Q: What does HSE06@PBE give for tetragonal CdO2Sn (P4mm)?
A: The computed minimum vertical band gap is 1.508 eV.

Experiment gives unstrained MgZn2 (P63/mmc) a volume of 16.23 Å³/atom (diffraction).
Q: What does DFT (PBEsol) give for C15 MgZn2 (Fd-3m) (-1% biaxial strain parallel to (001))?
A: The cell volume per atom is 15.7 Å^3/atom.

Task: estimate the AM05 result for orthorhombic MgO3Sn2 (Cmc21) (same cell size and shape as MgZn2O3).
Answer: DOS near E_F (about ±0.4 eV) 0.236 states/eV per atom

Q: What does HSE06@PBE give for monoclinic Cd4MgTe6Zn (Cm) (+1% biaxial strain parallel to (001))?
A: The computed minimum vertical band gap is 1.581 eV.

Task: estimate the DFT (PBE) result for CdZnTe2 (R3m) (+1% uniaxial strain along [11-20]).
Answer: average electron effective mass 0.06 m0

Task: estimate the r²SCAN+D3(BJ) result for trigonal ordered In0.75Ga0.25Se (P3m1) (ε_[0001] = -0.5%, uniaxial).
Answer: average electron effective mass 0.11 m0

Task: estimate the PBE+D3(BJ) result for trigonal Bi2SbSe3 (P3m1).
Answer: cell length a 4.182 Å, c-axis length 22.45 Å, ρ 7.586 g/cm³, mean NN distance 2.909 Å, shortest Bi–neighbor distance in the first coordination shell 2.871 Å and maximum first-shell Bi–neighbour separation r_max 3.071 Å

Task: estimate the DFT-LDA result for monoclinic Fe7Ni (C2/m) (+2% biaxial strain parallel to (001)).
Answer: magnetization M 1.89 μB/atom

Q: What does SevenNet-0 (machine-learned potential) give for monoclinic CoFe2Mn (C2/m) (ε_[100] = -2.4%, uniaxial) (remark: doubtful: it relaxed to a cell whose proportions differ from the given one's by over 8%)?
A: The cell volume per atom is 10.8 Å^3/atom.

Task: estimate the DFT (PBEsol) result for a two-dimensional crystal of MoReS7SeTi2.
Answer: DOS near E_F (about ±0.2 eV) 0.259 states/eV per atom

Q: What does GFN1-xTB (tight binding) give for orthorhombic ordered Ga0.2Al0.8As (Imm2)?
A: The cell volume per atom is 22.1 Å^3/atom.

Task: estimate the DFT (PBEsol) result for trigonal AlCuTi2 (P3m1).
Answer: cell volume per atom 15.1 Å^3/atom

Q: What does MACE-MPA-0 (machine-learned potential) give for Mo4FeSe8 (F-43m)?
A: The longitudinal wave velocity of the polycrystalline aggregate is 4.525 km s⁻¹, the speed of sound (shear waves, polycrystal) is 2.414 km s⁻¹ and the Θ_D (elastic) is 293.0 K.

Task: estimate the PET-OMat-S (machine-learned potential) result for hexagonal C2NbSi (P63mc).
Answer: second-order elastic constant C44 42.11 GPa, polycrystalline Poisson's ratio ν (Hill average) 0.315, longitudinal wave velocity of the polycrystalline aggregate 7.713 km s⁻¹, speed of sound (shear waves, polycrystal) 4.011 km s⁻¹ and Θ_D (elastic) 576.4 K

Task: estimate the optB88-vdW result for Cu4ICl3 (P-43m) (-3% biaxial strain in the (111) plane, other dimensions held).
Answer: average electron effective mass 0.22 m0

Task: estimate the DFT (PBEsol) result for trigonal Al6AsN5 (P3m1).
Answer: ρ 3.465 g/cm³, mean NN distance 1.937 Å, cell length a 3.073 Å, c-axis length 17.99 Å and As-site bond length averaged over the 4 nearest neighbours 2.940 Å

Task: estimate the PET-OMat-S (machine-learned potential) result for HfZrNbN3 (P21/m).
Answer: enthalpy of formation -1.55 eV atom⁻¹

Q: What does DFT-LDA give for trigonal GaIn2P2Sb (P3m1) (same cell size and shape as In2GaAs2Sb)?
A: The computed E_gap is 0.00 eV.

In the lab, Ge3N4 (phase not stated) shows a formation enthalpy of -61.9 kJ/mol (298 K).
Task: estimate the DFT (PBE) result for β-Ge3N4 (P63/m) (started as P63) (remark: doubtful).
Answer: enthalpy of formation 0.01 eV atom⁻¹

Q: What does DFT (PBEsol) give for orthorhombic CGeSn2 (Pmm2)?
A: The ρ is 6.336 g/cm³, the mean NN distance is 2.233 Å, the cell length a is 3.286 Å, the cell parameter along the b axis is 4.288 Å and the c-axis length is 5.991 Å.

Task: estimate the LDA (VWN) result for trigonal Cd2F6Hg (P-3m1).
Answer: orientationally averaged effective hole mass (harmonic average) 2.721 m0

Task: estimate the DFT-LDA result for cubic Co2RuSi (Fm-3m) (remark: without LO-TO splitting).
Answer: highest optical phonon frequency at Γ 268 cm⁻¹

Task: estimate the DFT (PBEsol) result for hexagonal InO3Sc (P63/mmc).
Answer: ρ 5.359 g/cm³, mean NN distance 2.107 Å, cell length a 3.486 Å, c-axis length 12.24 Å and In-site bond length averaged over the 5 nearest neighbours 2.068 Å

Task: estimate the GW (G0W0@PBE) result for trigonal BN2Sc (P3m1).
Answer: computed E_gap 3.00 eV